Computed values

* NaNO$_{3}$ in P4$_{3}$32: r2SCAN+rVV10 volume 24.0 Å3/atom [experiment: NaNO3 (R-3c): volume = 12.48 Å³/atom (293 K, diffraction)]
* Y2Si3O3N4 in P-421m: r2SCAN volume 11.8 Å3/atom
* LuInSe$_{2}$ in P6$_{3}$/mmc: r2SCAN+rVV10 volume 26.8 Å3/atom
* GaSb$_{5}$ in Cm, no spin: r2SCAN+rVV10 volume 29.8 Å3/atom
* LaAg$_{2}$Cd$_{8}$Sn in I4$_{1}$/amd: r2SCAN volume 22.2 Å3/atom
* ZnV2O6 in P42/mnm: r2SCAN+rVV10 volume 9.8 Å3/atom [experiment: ZnV2O6 (C2): volume = 11.07 Å³/atom (diffraction)]
* Sr$_{3}$Ge$_{2}$Sb$_{4}$ in P2$_{1}$/c: r2SCAN volume 33.2 Å3/atom
* La$_{3}$AsTe$_{3}$ in P2$_{1}$3: r2SCAN volume 31.4 Å3/atom
* CsSmS$_{2}$ in P6$_{3}$/mmc: r2SCAN volume 30.5 Å3/atom
* LiPdH$_{2}$ in I4$_{1}$/amd: r2SCAN volume 8.2 Å3/atom
* scheelite-type BaMoO$_{4}$ in I4$_{1}$/a: r2SCAN volume 16.8 Å3/atom [experiment: volume = 16.67 Å³/atom (298 K, diffraction)]
* Sc$_{2}$ZrW$_{2}$ReOs$_{2}$ in R$\bar{3}$m: r2SCAN volume 17.7 Å3/atom
* Li$_{6}$O$_{2}$Te in Pbam: HSE06 volume 13.0 Å3/atom
* Cs2Mg24Te25 in I-4m2: r2SCAN+rVV10 volume 34.0 Å3/atom
* BaHfN$_{2}$ in Pna2$_{1}$: r2SCAN volume 19.8 Å3/atom
* Ca$_{3}$Al$_{2}$P$_{4}$ in C2/c: r2SCAN volume 22.2 Å3/atom
* KPt$_{2}$ in Fd$\bar{3}$m, no spin: r2SCAN volume 19.4 Å3/atom
* CsNa2BO3 in Pmmn: r2SCAN volume 19.9 Å3/atom
* Rh2InGa in P4/mmm: revTPSS volume 14.8 Å3/atom
* Ba$_{9}$Sc$_{2}$Hf$_{6}$O$_{23}$F$_{2}$ in I4/mmm: r2SCAN volume 15.0 Å3/atom
* ScZrBi$_{2}$ in R$\bar{3}$m: r2SCAN+rVV10 volume 26.5 Å3/atom
* Ga$_{2}$Ge$_{2}$O$_{7}$ in C2/c: r2SCAN volume 12.0 Å3/atom
* ThTeSe in P$\bar{6}$2m: r2SCAN+rVV10 volume 27.9 Å3/atom
* Na$_{2}$HgS$_{2}$ in Cmce: r2SCAN volume 25.4 Å3/atom
* Ac$_{2}$Te$_{2}$O$_{7}$ in Fd$\bar{3}$m: r2SCAN volume 16.1 Å3/atom
* NaNb$_{6}$O$_{5}$(BO$_{3}$)$_{2}$ in P$\bar{3}$m1: r2SCAN volume 12.2 Å3/atom
* ordered Rb$_{0.4}$Na$_{0.6}$LuO$_{2}$ in R$\bar{3}$m: r2SCAN volume 14.4 Å3/atom
* Co10Ge3Si7 in P21: r2SCAN volume 11.0 Å3/atom
* ordered TiSiSb$_{0.5}$As$_{0.5}$ in P4mm: r2SCAN volume 16.9 Å3/atom
* Lu2UZrO8 in I-4: HSE06 volume 11.9 Å3/atom
* Ca$_{3}$MgCdO$_{5}$ in P1: r2SCAN volume 12.7 Å3/atom
* Hf$_{2}$Zr$_{6}$C$_{5}$O$_{4}$ in C2/m: r2SCAN volume 13.0 Å3/atom